{"compound": "GaInO3", "space_group": "#155", "experiment": "GaInO3 (β-Ga2O3 type, C2/m): band gap 3.3 eV (approximate)", "method": "PBE0@PBE", "calculated band-gap energy [eV]": 3.62}
{"compound": "ordered Ge0.5Si0.5O2", "space_group": "#5", "method": "SevenNet-0+D3(BJ) (machine-learned potential)", "E_form [eV/atom]": -2.24}
{"compound": "ordered Ge1.5Si1.5N4", "space_group": "#9", "system": "+2% biaxial strain in the (100) plane", "method": "HSE06@PBE", "calculated band-gap energy [eV]": 4.36}
{"compound": "NiCrLa2O6", "space_group": "#225", "method": "r2SCAN+rVV10", "total magnetic moment per atom [Bohr magnetons per atom]": 0.40}
{"compound": "TiO2-II", "space_group": "#60", "experiment": "TiO2 (anatase, I41/amd): hole mass 0.8 m_e (298 K)", "method": "vdW-DF-cx", "hole effective mass (harmonic mean over directions) [m_e]": 1.086}
{"compound": "tausonite (TiSrO3)", "system": "+0.8% uniaxial strain along [111]", "method": "rigid-ion Morse (force field)", "strain energy [meV per atom]": 0.722, "longitudinal stress in uniaxial tension (+) or compression (−) [GPa]": 2.392}
{"compound": "α-quartz GeO2", "space_group": "#154", "system": "-1.2% biaxial strain in the (0001) plane", "experiment": "unstrained GeO2 (P3221): volume 13.53 Å³/atom (diffraction)", "method": "PET-OMat-S (machine-learned potential)", "average volume per atom [A^3/atom]": 14.1}
{"compound": "Cd3SSeTe", "space_group": "#156", "method": "PET-OMat-S (machine-learned potential)", "remark": "without LO-TO splitting", "top zone-centre optical mode [cm⁻¹]": 267}
{"compound": "AlGaIn2Sb4", "space_group": "#8", "method": "r2SCAN+D3(BJ)", "remark": "doubtful: it includes the strain energy of another functional's geometry", "E_form [eV/atom]": -0.22}
{"compound": "Fe", "space_group": "#225", "experiment": "Fe (Im-3m): volume 11.73 Å³/atom (diffraction)", "method": "RPBE", "remark": "doubtful", "average volume per atom [A^3/atom]": 10.5}
{"compound": "Mg2VCr2O8", "space_group": "Cmce", "method": "PBE+U", "E_form [eV/atom]": -2.38}
{"compound": "Cr4ZnCoO8", "space_group": "#216", "method": "DFT (LDA)", "maximum spin magnetic moment on a single atom [μB]": 2.690}
{"compound": "Hg4K3CsSb4", "space_group": "#10", "system": "+1.5% uniaxial strain along [100]", "method": "DFT-PBE", "longitudinal stress in uniaxial tension (+) or compression (−) [GPa]": 0.434}
{"compound": "ScYTi2O6", "space_group": "#156", "system": "at 6 GPa", "method": "DFT-PBEsol", "N(E) within ~0.2 eV of E_F [states/eV per atom]": 0.431, "spin polarisation of the electronic states near the Fermi level [%]": 85.56, "maximum spin magnetic moment on a single atom [μB]": 0.662}
{"compound": "Pt2Ti2GeSi", "space_group": "#31", "method": "MACE-MPA-0 (machine-learned potential)", "VRH shear modulus G [GPa]": 80.74, "Young's modulus (Voigt–Reuss–Hill average) [GPa]": 212.4, "Poisson's ratio (Hill)": 0.316, "v_L (polycrystal) [km s⁻¹]": 5.338, "transverse acoustic velocity v_T in polycrystalline form [km s⁻¹]": 2.771, "elastic Debye temperature θ_D [K]": 370.8}
{"compound": "MoSeTe", "space_group": "R3m", "system": "+4.5% shear strain between [1-100] and [0001]", "method": "DFT (LDA)", "remark": "doubtful", "conduction-band effective mass [m_e]": 0.52}